DFT results

[r2SCAN] zeta′-Au₅Sn: lattice constant a = 5.133 Å, lattice constant c = 14.53 Å, density = 16.58 g/cm³, mean distance to the nearest neighbour = 2.933 Å, shortest distance from Sn to its first shell of neighbours = 2.964 Å, longest distance from Sn to its first shell of neighbours = 2.973 Å [experiment: a = 5.092, c = 14.333 Å (diffraction), density 16300 kg/m³, or 16.3 g/cm³ (ζ')]
[HSE06] CsKTi₂O₁₂I₂ in #5: lattice constant a = 13.89 Å, lattice constant b = 8.948 Å, lattice constant c = 5.163 Å, density = 3.969 g/cm³, mean distance to the nearest neighbour = 1.996 Å, β of the conventional cell = 111.5 °
[r2SCAN] RuCuAl₄ in #12: lattice constant a = 8.890 Å, lattice constant b = 3.168 Å, lattice constant c = 6.296 Å, density = 5.454 g/cm³, mean distance to the nearest neighbour = 2.582 Å, β of the conventional cell = 110.6 °
[r2SCAN] Fe₄CoSn₂ in #166, at 12 GPa: lattice constant a = 4.164 Å, lattice constant c = 18.35 Å, density = 9.393 g/cm³, mean distance to the nearest neighbour = 2.450 Å, shortest distance from Sn to its first shell of neighbours = 2.571 Å, longest distance from Sn to its first shell of neighbours = 3.132 Å